DFT results

PET-MAD-S 1.6 (machine-learned potential) predicts that SnSi3C2Ge2 (#6) has a V/N of 16.4 A^3/atom.

DFT-PBEsol gives GaPtY (#189) a V/N of 19.1 A^3/atom.

DFT-PBEsol predicts that luzonite Ga3AlAs4 (#215) has a V/N of 23.0 A^3/atom.

PET-MAD-S 1.6+D3(BJ) (machine-learned potential) gives MoSeTe (#12) a V/N of 23.1 A^3/atom.

DFT (r2SCAN) gives GaIn2PAs2 (#8) a V/N of 25.5 A^3/atom.

PET-OMat-S (machine-learned potential) predicts that Sn3Pt2 (#194) has a V/N of 22.4 A^3/atom. Experiment gives it a volume of 21.08 Å³/atom (diffraction).

GFN1-xTB (tight binding) gives cubic spinel zinc gallate a V/N of 11.7 A^3/atom.

DFT (r2SCAN) gives Sc3TaO7 (C2221) a V/N of 11.7 A^3/atom.

MACE-MPA-0 (machine-learned potential) predicts that L12 Pb3La has a V/N of 30.5 A^3/atom. As measured, it has a volume of 29.52 Å³/atom (diffraction).

PET-OMat-S (machine-learned potential) gives Sn3CSi8 (#21) a V/N of 21.4 A^3/atom.

r2SCAN+D3(BJ) gives SnSSe (Cm) a V/N of 24.7 A^3/atom.

PET-MAD-S 1.6 (machine-learned potential) gives CsCl-type MgLa a V/N of 31.6 A^3/atom. When it is measured, the volume is 31.05 Å³/atom (diffraction).